* FePdSi4 [R-3m]: AM05 electronic DOS in a window of about ±0.4 eV centered on the Fermi energy 0.363 states/eV per atom
* Al₄N₃P [#156]: DFT-PBEsol electronic DOS in a window of about ±0.4 eV centered on the Fermi energy 0.077 states/eV per atom
* AgTa₂Sb₃ [#115], neutral Sb-site vacancy (8-fold site), periodic cell with 24 atoms: DFT-r2SCAN electronic DOS in a window of about ±0.4 eV centered on the Fermi energy 0.615 states/eV per atom
* Ta₂Sn₂Se₇S, two-dimensional (2D) nanosheet: WC electronic DOS in a window of about ±0.4 eV centered on the Fermi energy 0.343 states/eV per atom, ΔE_mix vs. isostructural 2D TaSnS₄ and 2D TaSnSe₄ -4.330 meV per atom
* Cr2AgTe4 [I41/amd], Li substituting for Ag, 1 in 4: DFT-PBEsol electronic DOS in a window of about ±0.4 eV centered on the Fermi energy 0.335 states/eV per atom, spin polarization near the Fermi level 40.50 %, total spin magnetic moment of the cell 21.89 μB, maximum site-projected spin moment 2.910 μB
* CSi₂ [#156], neutral C-site vacancy (site 2 of 2), periodic cell with 24 atoms: DFT-PBE electronic DOS in a window of about ±0.4 eV centered on the Fermi energy 0.296 states/eV per atom
* face-centered cubic cobalt: DFT-r2SCAN electronic DOS in a window of about ±0.4 eV centered on the Fermi energy 0.746 states/eV per atom, spin polarization near the Fermi level -65.87 %, maximum site-projected spin moment 1.943 μB [measured: Co (cubic close-packed (fcc), nanocrystalline, Fm-3m): ordered moment = 1.8 μB (film, 21.6 nm, for Co, 300 K, SQUID magnetometry)]
* BaMg₄La [#216], neutral La-site vacancy, periodic cell with 24 atoms: DFT-PBEsol electronic DOS in a window of about ±0.4 eV centered on the Fermi energy 0.939 states/eV per atom
* CSi₃ [#156], neutral Si-site vacancy (next to 1 C), periodic cell with 36 atoms: GFN1-xTB (tight binding) electronic DOS in a window of about ±0.4 eV centered on the Fermi energy 0.135 states/eV per atom
* WMoGe₂Si₂ [#99], Nb dopant on a W site, 1 in every 4 substituted: DFT-PBEsol electronic DOS in a window of about ±0.4 eV centered on the Fermi energy 0.239 states/eV per atom
* Pt₃Ni₅Si₈ [#6]: DFT-r2SCAN electronic DOS in a window of about ±0.4 eV centered on the Fermi energy 0.288 states/eV per atom
* Ag₆AlSn [#25]: DFT-PBEsol electronic DOS in a window of about ±0.4 eV centered on the Fermi energy 0.287 states/eV per atom
* SrAlGa₃ [#119]: DFT-PBE electronic DOS in a window of about ±0.4 eV centered on the Fermi energy 0.276 states/eV per atom
* C15 Be₂Cu, Pd dopant on a Cu site, doped with 12.5% palladium: DFT-PBEsol electronic DOS in a window of about ±0.4 eV centered on the Fermi energy 0.173 states/eV per atom
* RhPt [#166], neutral Rh-site vacancy, periodic cell with 32 atoms: rSCAN electronic DOS in a window of about ±0.4 eV centered on the Fermi energy 1.490 states/eV per atom
* Ge3Si2C [P3m1], Ga substituting for Si (next to 4 Ge), 1 in 8: rVV10 electronic DOS in a window of about ±0.4 eV centered on the Fermi energy 0.149 states/eV per atom